[BEEF-vdW] Y2ScIn2 [P4/mbm], (100) surface, 11.7 Å film: WF = 3.5 eV
[TASK] cobalt metal [P6/mmm], (0001) slab, 10.4-Å-thick slab: WF = 3.7 eV [expt.: Co (P63/mmc): work function = 5.2 eV (single crystal, (0001) face, angle-resolved photoemission)]
[HSE06] Ni8SnAs2 [P-1], (001) surface, 12.0 Å film: WF = 4.9 eV
[LDA] NbNi2 [I4/mmm], (001) surface, 15.6 Å film: WF = 5.4 eV
[PBEsol] Ti6In2N [P-3m1], (10-10) slab, 20.4-Å-thick slab: WF = 4.2 eV
[r2SCAN] Mg2ScSn3, (100)-oriented film, t_film ≈ 9 Å, surface ∥ parent {110}_tet, Cd replacing the outermost Mg: WF = 4.1 eV
[r2SCAN] palladium diselenide [Pa-3], (001) slab, 9.3-Å-thick slab: WF = 5.0 eV [expt.: PdSe2 (puckered pentagonal layered, Pbca): work function = 4.88 eV (film, 20 layers, Kelvin probe force microscopy)]
[LDA] Ti6AuGa5 [Immm], (001) slab, 17.7-Å-thick slab: WF = 4.0 eV
[v2-sregTM] BaAuIn3 [I4mm], (100) slab, 9.5-Å-thick slab: WF = 3.5 eV
[r2SCAN+SOC] Mg2Au3Bi [P4/mmm], (110) surface, 9.4 Å film: WF = 4.1 eV
[vdW-DF3-opt2] LaPdPb [P-62m], (10-10) slab, 13.4-Å-thick slab: WF = 3.2 eV
[SCAN+rVV10] BaRu2O6 [Pbam], (100) slab, 6.0-Å-thick slab: WF = 4.2 eV